First-principles data

Task: estimate the MACE-MPA-0 (machine-learned potential) result for CrWOs6 (P-3m1).
Answer: single-crystal elastic constant C44 187.1 GPa, highest Gamma-point phonon wavenumber of the calculated cell 224.9 cm⁻¹, polycrystalline Poisson's ratio ν (Hill average) 0.264, polycrystalline P-wave velocity 5.799 km/s, transverse elastic wave velocity in the polycrystal 3.286 km/s and Debye characteristic temperature from elastic data 448.8 K

Q: What does MACE-MPA-0 (machine-learned potential) give for the strontium yttrium copper oxide Sr2YCu3O6 (P4/mmm)?
A: The single-crystal elastic constant C44 is 8.37 GPa, the polycrystalline Poisson's ratio ν (Hill average) is 0.363, the polycrystalline P-wave velocity is 5.016 km/s, the transverse elastic wave velocity in the polycrystal is 2.328 km/s and the Debye characteristic temperature from elastic data is 321.9 K.

Task: estimate the PET-OMat-S (machine-learned potential) result for the potassium indium bromide K3In2Br5 (I4/mmm).
Answer: single-crystal elastic constant C44 4.43 GPa, polycrystalline Poisson's ratio ν (Hill average) 0.299, polycrystalline P-wave velocity 2.717 km/s, transverse elastic wave velocity in the polycrystal 1.456 km/s and Debye characteristic temperature from elastic data 144.5 K

Q: What does PET-OMat-S (machine-learned potential) give for the manganese zinc gallium carbide Mn4ZnGaC2 (P-6m2)?
A: The single-crystal elastic constant C44 is 92.19 GPa, the polycrystalline Poisson's ratio ν (Hill average) is 0.265, the polycrystalline P-wave velocity is 6.171 km/s, the transverse elastic wave velocity in the polycrystal is 3.492 km/s and the Debye characteristic temperature from elastic data is 517.4 K.

Task: estimate the SevenNet-0 (machine-learned potential) result for CoCu5Al (I4mm).
Answer: single-crystal elastic constant C44 61.79 GPa, polycrystalline Poisson's ratio ν (Hill average) 0.370, polycrystalline P-wave velocity 5.173 km/s, transverse elastic wave velocity in the polycrystal 2.349 km/s and Debye characteristic temperature from elastic data 344.3 K

Task: estimate the PET-OMat-S (machine-learned potential) result for intermetallic ScRuPtSn (I-4m2).
Answer: single-crystal elastic constant C44 81.12 GPa, polycrystalline Poisson's ratio ν (Hill average) 0.300, polycrystalline P-wave velocity 4.800 km/s, transverse elastic wave velocity in the polycrystal 2.563 km/s and Debye characteristic temperature from elastic data 330.7 K

Task: estimate the PET-OMat-S (machine-learned potential) result for the magnesium scandium nitride MgSc2N (P63/mmc).
Answer: single-crystal elastic constant C44 18.01 GPa, polycrystalline Poisson's ratio ν (Hill average) 0.291, polycrystalline P-wave velocity 6.399 km/s, transverse elastic wave velocity in the polycrystal 3.471 km/s and Debye characteristic temperature from elastic data 440.8 K

Task: estimate the MACE-MPA-0 (machine-learned potential) result for intermetallic Co8Sn (I4/mmm).
Answer: single-crystal elastic constant C44 108.5 GPa, polycrystalline Poisson's ratio ν (Hill average) 0.286, polycrystalline P-wave velocity 5.540 km/s, transverse elastic wave velocity in the polycrystal 3.035 km/s and Debye characteristic temperature from elastic data 440.8 K

Q: What does PET-OMAD-S (machine-learned potential) give for intermetallic La4AuAg2Ga (R-3m)?
A: The single-crystal elastic constant C44 is 7.57 GPa, the polycrystalline Poisson's ratio ν (Hill average) is 0.439, the polycrystalline P-wave velocity is 2.901 km/s, the transverse elastic wave velocity in the polycrystal is 0.954 km/s and the Debye characteristic temperature from elastic data is 108.9 K.

Q: What does GGA-PBEsol give for Ge2SnN4 (R3m)?
A: The single-crystal elastic constant C44 is 114.3 GPa, the highest Gamma-point phonon wavenumber of the calculated cell is 840.2 cm⁻¹, the polycrystalline Poisson's ratio ν (Hill average) is 0.246, the Vickers hardness (empirical model) is 18.92 GPa, the polycrystalline P-wave velocity is 7.370 km/s and the transverse elastic wave velocity in the polycrystal is 4.274 km/s.

Task: estimate the DFT-LDA result for SbP3 (R3).
Answer: single-crystal elastic constant C44 40.64 GPa, polycrystalline Poisson's ratio ν (Hill average) 0.321, polycrystalline P-wave velocity 3.985 km/s, transverse elastic wave velocity in the polycrystal 2.046 km/s and Debye characteristic temperature from elastic data 245.7 K

Q: What does PET-OMAD-S (machine-learned potential) give for intermetallic YZn2Ga2 (I4/mmm)?
A: The single-crystal elastic constant C44 is 42.43 GPa and the polycrystalline Poisson's ratio ν (Hill average) is 0.299.

Q: What does SevenNet-0 (machine-learned potential) give for Hf6CO2 (P-31m)?
A: The single-crystal elastic constant C44 is 41.86 GPa, the polycrystalline Poisson's ratio ν (Hill average) is 0.387, the polycrystalline P-wave velocity is 4.141 km/s, the transverse elastic wave velocity in the polycrystal is 1.780 km/s and the Debye characteristic temperature from elastic data is 239.4 K.

Task: estimate the EAM (force field) result for Zr2Co2Au (P4/mbm) (remark: doubtful: it relaxed to a cell whose proportions differ from the given one's by over 8%).
Answer: single-crystal elastic constant C44 72.30 GPa, polycrystalline Poisson's ratio ν (Hill average) 0.396, polycrystalline P-wave velocity 4.492 km/s, transverse elastic wave velocity in the polycrystal 1.864 km/s and Debye characteristic temperature from elastic data 243.8 K

Task: estimate the MACE-MPA-0 (machine-learned potential) result for Rh4Pd3PtO8 (R-3m).
Answer: single-crystal elastic constant C44 39.46 GPa, highest Gamma-point phonon wavenumber of the calculated cell 531.3 cm⁻¹, RhPdO2–RhPtO2 mixing energy (R-3m endmembers as reference) 15.89 meV/atom, polycrystalline Poisson's ratio ν (Hill average) 0.359, polycrystalline P-wave velocity 4.582 km/s and transverse elastic wave velocity in the polycrystal 2.146 km/s

In the lab, InSb (F-43m) shows a Poisson's ratio of 0.298 (isotropic average of measured elastic constants), a longitudinal speed of sound of 3.7 km/s, a transverse speed of sound of 1.91 km/s (293 K) and a Debye temperature of 203 K.
Q: What does r2SCAN meta-GGA give for wurtzite InSb (P63mc)?
A: The single-crystal elastic constant C44 is 17.70 GPa, the polycrystalline Poisson's ratio ν (Hill average) is 0.282, the polycrystalline P-wave velocity is 3.587 km/s, the transverse elastic wave velocity in the polycrystal is 1.978 km/s and the Debye characteristic temperature from elastic data is 200.2 K.

Task: estimate the PET-MAD-S 1.6 (machine-learned potential) result for intermetallic HfZr2Ru3 (P-3m1).
Answer: single-crystal elastic constant C44 84.01 GPa, polycrystalline Poisson's ratio ν (Hill average) 0.288, polycrystalline P-wave velocity 4.512 km/s, transverse elastic wave velocity in the polycrystal 2.464 km/s and Debye characteristic temperature from elastic data 316.0 K

Q: What does EAM (force field) give for Ag5Cu4 (I4/mmm)?
A: The single-crystal elastic constant C44 is 55.70 GPa, the polycrystalline Poisson's ratio ν (Hill average) is 0.383, the polycrystalline P-wave velocity is 3.969 km/s, the transverse elastic wave velocity in the polycrystal is 1.728 km/s and the Debye characteristic temperature from elastic data is 235.2 K.

Task: estimate the EAM (force field) result for intermetallic TiW6 (R-3).
Answer: single-crystal elastic constant C44 126.4 GPa, polycrystalline Poisson's ratio ν (Hill average) 0.280, polycrystalline P-wave velocity 5.101 km/s, transverse elastic wave velocity in the polycrystal 2.822 km/s and Debye characteristic temperature from elastic data 370.6 K

Q: What does HSE06 hybrid DFT give for Ga2TeSe4 (I4/m)?
A: The single-crystal elastic constant C44 is 14.58 GPa, the polycrystalline Poisson's ratio ν (Hill average) is 0.060, the polycrystalline P-wave velocity is 2.772 km/s, the transverse elastic wave velocity in the polycrystal is 1.897 km/s and the Debye characteristic temperature from elastic data is 204.8 K.

Task: estimate the PET-OMat-S (machine-learned potential) result for Au6GeBi2 (P-3m1) (remark: doubtful: it relaxed to a cell whose proportions differ from the given one's by over 8%).
Answer: single-crystal elastic constant C44 2.85 GPa and polycrystalline Poisson's ratio ν (Hill average) 0.461

Task: estimate the r2SCAN meta-GGA result for YAgTe2 (P-421m).
Answer: single-crystal elastic constant C44 25.46 GPa, polycrystalline Poisson's ratio ν (Hill average) 0.290, polycrystalline P-wave velocity 3.452 km/s, transverse elastic wave velocity in the polycrystal 1.877 km/s and Debye characteristic temperature from elastic data 200.8 K

Task: estimate the PET-MAD-S 1.6 (machine-learned potential) result for Y2Pd6Si (R-3m).
Answer: single-crystal elastic constant C44 40.83 GPa, highest Gamma-point phonon wavenumber of the calculated cell 432.5 cm⁻¹, polycrystalline Poisson's ratio ν (Hill average) 0.360, polycrystalline P-wave velocity 4.632 km/s, transverse elastic wave velocity in the polycrystal 2.163 km/s and Debye characteristic temperature from elastic data 279.1 K

Task: estimate the GGA-PBEsol result for intermetallic CaAuAgIn (F-43m).
Answer: single-crystal elastic constant C44 31.39 GPa, polycrystalline Poisson's ratio ν (Hill average) 0.367, polycrystalline P-wave velocity 3.292 km/s, transverse elastic wave velocity in the polycrystal 1.507 km/s and Debye characteristic temperature from elastic data 184.4 K

Q: What does SevenNet-l3i5 (machine-learned potential) give for intermetallic CoAu5 (P4/mmm)?
A: The single-crystal elastic constant C44 is 23.37 GPa, the polycrystalline Poisson's ratio ν (Hill average) is 0.445, the polycrystalline P-wave velocity is 3.287 km/s, the transverse elastic wave velocity in the polycrystal is 1.034 km/s and the Debye characteristic temperature from elastic data is 136.9 K.

Task: estimate the PET-OMat-S (machine-learned potential) result for TaNbC2 (R3m).
Answer: single-crystal elastic constant C44 202.7 GPa and polycrystalline Poisson's ratio ν (Hill average) 0.265

Task: estimate the PET-MAD-S 1.6 (machine-learned potential) result for intermetallic Ir3Ga2Al (P4/mmm).
Answer: single-crystal elastic constant C44 100.2 GPa, polycrystalline Poisson's ratio ν (Hill average) 0.318, polycrystalline P-wave velocity 4.613 km/s, transverse elastic wave velocity in the polycrystal 2.385 km/s and Debye characteristic temperature from elastic data 332.1 K

Task: estimate the PET-MAD-S 1.6 (machine-learned potential) result for KLaSSe (R3m).
Answer: single-crystal elastic constant C44 22.30 GPa, polycrystalline Poisson's ratio ν (Hill average) 0.245, polycrystalline P-wave velocity 4.096 km/s, transverse elastic wave velocity in the polycrystal 2.381 km/s and Debye characteristic temperature from elastic data 251.6 K

Task: estimate the r2SCAN meta-GGA result for the barium niobium iron oxide Ba3NbFe2O9 (P-3m1) (remark: doubtful).
Answer: single-crystal elastic constant C44 65.30 GPa and polycrystalline Poisson's ratio ν (Hill average) 0.298

Q: What does PET-OMat-S (machine-learned potential) give for Rb2K4SbBi (P-6m2)?
A: The single-crystal elastic constant C44 is 3.94 GPa and the polycrystalline Poisson's ratio ν (Hill average) is 0.278.

Task: estimate the SevenNet-l3i5 (machine-learned potential) result for intermetallic Ru2CoAl3 (P4/mmm).
Answer: single-crystal elastic constant C44 73.71 GPa, polycrystalline Poisson's ratio ν (Hill average) 0.329, polycrystalline P-wave velocity 6.532 km/s, transverse elastic wave velocity in the polycrystal 3.301 km/s and Debye characteristic temperature from elastic data 470.0 K

Q: What does PET-OMat-S (machine-learned potential) give for InAl2P2As (P63mc)?
A: The single-crystal elastic constant C44 is 31.32 GPa, the polycrystalline Poisson's ratio ν (Hill average) is 0.279, the Vickers hardness (empirical model) is 5.297 GPa, the polycrystalline P-wave velocity is 5.633 km/s, the transverse elastic wave velocity in the polycrystal is 3.120 km/s and the Debye characteristic temperature from elastic data is 361.4 K.